First-principles data

AlSc<sub>2</sub>YO<sub>6</sub> [No. 146] / r2SCAN+rVV10 / average volume per atom 11 Å^3/atom
ordered Zr<sub>0.5</sub>Ti<sub>0.5</sub>N [No. 123] / PET-OMAD-S (machine-learned potential) / average volume per atom 11 Å^3/atom
ordered Al<sub>0.125</sub>In<sub>0.5</sub>Ga<sub>0.375</sub>N [No. 81] / DFT (PBE) / average volume per atom 14 Å^3/atom
Na2SeO4 [Fddd] / DFT (PBE) / average volume per atom 15 Å^3/atom; vs observed: volume 13.94 Å³/atom (diffraction)
ZnCd [C2/m] / DFT (PBEsol) / average volume per atom 18 Å^3/atom
ZnCdMgS<sub>2</sub>O [No. 36] / SevenNet-l3i5 (machine-learned potential) / average volume per atom 19 Å^3/atom
Al<sub>2</sub>Ru<sub>4</sub>TaTi [No. 123] / DFT (PBE) / average volume per atom 14 Å^3/atom
Ni<sub>2</sub>PAsS<sub>2</sub> [No. 4] / DFT (PBE) / average volume per atom 15 Å^3/atom